First-principles data

At the DFT-PBEsol level, LiLaScCd in F-43m, no. 216 shows a formation energy of -0.06 eV/atom. At the sX-LDA level, KYTe2 in P-3m1, no. 164 shows a theoretical band gap of 1.74 eV. According to vdW-DF-cx, BaSrSeSO8 in P3m1, no. 156 (biaxially strained by -1% in the (10-10) plane) has a theoretical smallest direct gap of 4.108 eV. At the r2SCAN+D4 level, 15R-ZnS in R3m, no. 160 shows a mean electronic relative permittivity of 5.391, a long-wavelength refractive index (mean over directions) of 2.322 and a birefringence (extraordinary less ordinary index) of 0.019. Measurements on ZnS (F-43m) find an electronic permittivity of 5.13. Measurements on ZnS (phase not stated) find a refractive index of 2.356 (298 K). Measurements on ZnS (wurtzite, P63mc) find a size of the birefringence of 0.02. According to DFT (r2SCAN), In2NAs in R3m, no. 160 (in the In2NP lattice) has a density of states within about 0.2 eV of the Fermi level of 0.147 states/eV per atom, a Drude plasma energy (mean over directions) of 1.869 eV, a Drude plasma energy (in the basal plane) of 2.074 eV, a Drude plasma energy (along c) of 1.368 eV, a resistivity times mean free path, ρλ (mean over directions) of 62.03 10⁻¹⁶ Ω m² and a resistivity times mean free path, ρλ (in the basal plane) of 50.06 10⁻¹⁶ Ω m². At the PET-OMAD-S (machine-learned potential) level, Zr2AlN in R-3m, no. 166 shows a lowest optical phonon at the zone centre (negative if imaginary) of 148.7 cm⁻¹. At the hybrid DFT (HSE06) level, BaSrAg2P2 in P-3m1, no. 164 shows a theoretical smallest direct gap of 0.998 eV. At the DFT-PBEsol level, Ga7PAs5Sb in R3m shows a shear modulus (Hill average) of 40.04 GPa, a Young's modulus (Hill average) of 100.2 GPa, an elastic constant C11 of 125.8 GPa, an elastic constant C12 of 42.07 GPa, an elastic constant C13 of 32.80 GPa and an elastic constant C33 of 137.2 GPa.